Compound	Space group	Theory	Remark	Volume [Å³/atom]	expt.
Ti7C2N5	#12	RPBE	-	10.0	-
Ni3RuSi8	#221	PBEsol	-	13.4	-
Pb2FeTaO6	#123	PBEsol	not the ground state	12.5	-
TiNbGe2	Cmmm	PBEsol	-	16.0	-
Ti5Pd3Si8	Pm	PBE	-	15.0	-
KBiAlTaO6	#99	MACE-MPA-0+D3(BJ) (machine-learned potential)	-	12.0	-
hexagonal CdS	-	PET-OMat-S+D3(BJ) (machine-learned potential)	-	25.2	volume 25.12 Å³/atom (diffraction)
CsBC7	#38	PET-OMat-S (machine-learned potential)	-	15.0	-
PtNiSiGe	#99	PET-OMat-S (machine-learned potential)	-	14.1	-
Ba-122 (BaFe2As2)	-	PBEsol	-	18.8	volume 20.43 Å³/atom (293 K, diffraction)
LaRu2P2	#139	PBE	-	17.8	-
LiCu2F5	#63	r2SCAN	-	12.0	-
PbSnSTe	#123	LDA	-	28.1	-
BiSbSe3	#62	MACE-MPA-0 (machine-learned potential)	-	30.2	-
Sn3GeSe4	#221	r2SCAN+rVV10	-	25.6	-
Al5PSb3As	Cm	PBEsol	-	26.0	-
LiAg3Pd2H4	#38	PBE	-	11.4	-
AuInO2	R-3m	PBEsol	-	14.7	-
Fe3Ni2	#12	PET-OMat-S (machine-learned potential)	-	11.4	-
Al5Cu4Ni	#12	PBEsol	-	13.4	-
CdScInSe4	#16	r2SCAN	-	29.5	-
cubic SrHfO3	Pm-3m	PBEsol+U	-	13.8	-
Sb4Se3Te3	#31	PET-MAD-S 1.6+D3(BJ) (machine-learned potential)	-	30.6	-
PbMg2IBr5	#6	PET-OMat-S+D3(BJ) (machine-learned potential)	-	30.3	-
Re2B	#140	LDA	-	11.2	-
InGaZnO4	#74	PBE+U	-	12.0	-
CsCl-type NiMn	-	PBEsol	-	11.8	volume 13.23 Å³/atom (diffraction)
TiAl2	#11	MACE-MPA-0 (machine-learned potential)	-	15.9	TiAl2 (Cmmm): volume 16.09 Å³/atom (diffraction)
FeNiB2	#38	CHGNet 0.3.0 (machine-learned potential)	-	8.0	-
Pr2Ni2I	#194	PET-OMat-S (machine-learned potential)	-	25.7	-
PdP2	C2/c	r2SCAN	-	16.8	-
LiAlS2	C2	PBE+D3(BJ)	-	18.4	-